Computed values

ordered InSe0.5S0.5 [P6_3mc, hexagonal], 2D form, 2 layers
functional: HSE06@PBE
remark: doubtful
E_vac − E_CBM: 4.60 eV

GaAl3N3P [P3m1, trigonal], (11-20) slab, 6.6 Å film
functional: DFT (PBE)
E_vac − E_CBM: 3.80 eV

barium cobalt arsenide (BaCo2As2) [I4/mmm, tetragonal], (101) slab, 11.1 Å film
functional: CHGNet 0.3.0 (machine-learned potential)
E_surf: 0.59 J m⁻²

lithium tantalum oxide (Li7TaO6) [R3, rhombohedral], point defect N_O (6-fold site), 8.33% N
functional: DFT (PBE)
total spin magnetic moment of the cell: 1 μ_B
largest on-site spin moment: 0.668 μ_B

AlB5As6 [Pm, monoclinic], neutral point defect V_B (site 4 of 5), 24-atom cell, from the pure elements
functional: PBE+D3
remark: doubtful: it includes the strain energy of another functional's geometry
defect formation energy: 1.47 eV

ordered In0.2Ga0.8Sb [R3m, rhombohedral]
functional: DFT (PBEsol)
mean atomic volume: 29.8 Å^3/atom

nickel arsenide (NiAs), (11-20)-oriented film, about 7 Å thick, with Fe for the outermost Ni
functional: DFT (PBEsol)
mean nearest-neighbor separation: 2.340 Å
separation of the outermost nuclei along the surface normal: 5.615 Å
nearest-neighbor distance between a substituted site and the rest of the film: 2.304 Å

ordered Al0.25In0.75Sb [P-43m, cubic]
functional: PET-OMAD-S+D3(BJ) (machine-learned potential)
G_H: 21.90 GPa
VRH-averaged elastic modulus E: 57.37 GPa
ΔE_mix vs. F-43m InSb and F-43m AlSb: 4.533 meV/atom
Poisson's ratio (Hill): 0.310
empirically estimated Vickers hardness: 3.306 GPa
isotropic aggregate V_P: 3.776 km s⁻¹

r-BN, 2D form, 5 layers
functional: DFT-LDA
cleavage energy: 0.17 J m⁻²

Pt4Tl2Bi3I3 [Cm]
functional: PBE+D3(BJ)
mean atomic volume: 27.7 Å^3/atom

yttrium niobium oxide (YNbO4) [P2/c, monoclinic], neutral point defect Y_Nb, 24-atom cell, from the pure elements
functional: DFT (PBE)
remark: doubtful: it includes the strain energy of another functional's geometry
defect formation energy: 3.68 eV

1T-TaS2 [P-3m1], sheet, 2 layers
functional: PBE+D3(BJ)
work function Φ: 5.10 eV
lab value: TaS2 (P-3m1): work function = 5.2 eV

Ta2NbN3 [R32]
functional: PET-OMAD-S (machine-learned potential)
E_form: -1.36 eV per atom

SiGe3 [P3m1], (11-20) surface, 4.0 Å film, hydrogen-capped
functional: r2SCAN meta-GGA
remark: doubtful: it includes the strain energy of another functional's geometry
surface energy referenced to the bulk and molecular H2: 0.280 J m⁻²

Y2Sc3N5 [Immm], Si substituting for N (next to 4 Sc and 2 Y), 1 in 15
functional: DFT-LDA
remark: doubtful: it includes the strain energy of another functional's geometry
substitution energy: 6.78 eV

Nb3CN2 [C2/m]
functional: DFT (PBEsol)
mean atomic volume: 10.7 Å^3/atom

FeCo2NiB2 [Fmm2], (110) surface, 5.4 Å film
functional: BLYP
calculated band gap: 0.00 eV

ordered In0.75Ga0.25Se [I422, tetragonal]
functional: HSE06 hybrid DFT
remark: doubtful: the step to a band edge, which was taken from another method's bands, may not hold here
calculated band gap: 0.00 eV

SnSi7C8 [Cm]
functional: DFT (PBEsol)
remark: doubtful: it includes the strain energy of another functional's geometry
E_form: -0.08 eV per atom

2H-SnS2 [P-3m1, trigonal], point defect Br_S, under +1.6% of biaxial strain in the (0001) plane, 1 in 18
functional: PET-MAD-S 1.6+D3(BJ) (machine-learned potential)
substitution energy: -0.63 eV

SnPb2SiCGe3 [Amm2, orthorhombic], (010) slab, 20.7 Å film
functional: PET-OMat-S (machine-learned potential)
E_surf: 0.63 J m⁻²

ordered Hg0.5Zn0.5Se0.5Te0.25S0.25 [R3m, rhombohedral]
functional: DFT-LDA
bulk elastic modulus: 68 GPa

Nb-W compound Nb2W3 [I4/mmm, tetragonal], neutral point defect V_W (next to 4 Nb and 4 W), 25-atom cell, W-rich
functional: r2SCAN meta-GGA
defect formation energy: 3.69 eV

vacancy-ordered double perovskite Cs2SnI6, (111) slab, 7.0 Å film
functional: DFT (PBE)
IP: 5.77 eV
lab value: Cs2SnI6 (Fm-3m): ionisation energy = 5.94 eV (powder, 300 K, UPS)